Calculations on elemental bismuth-I with LDA yield a volume of 33.9 Å^3/atom. As measured, it has a volume of 35.38 Å³/atom (diffraction). Calculations on In₂CdSiO₆ (I4/m) with r²SCAN yield a theoretical Eg (direct) of 1.058 eV. With PET-OMat-S (machine-learned potential), we obtain for Sc₄YN₅ (Immm) a volume of 12.2 Å^3/atom. With PET-MAD-S 1.6+D3(BJ) (machine-learned potential), we obtain for tetradymite-type Sb₂SeTe₂ (+2.4% uniaxial strain along [0001]) a volume of 31.6 Å^3/atom. In experiments on unstrained Sb2SeTe2 (R-3m), the volume is 30.32 Å³/atom (302 K, diffraction).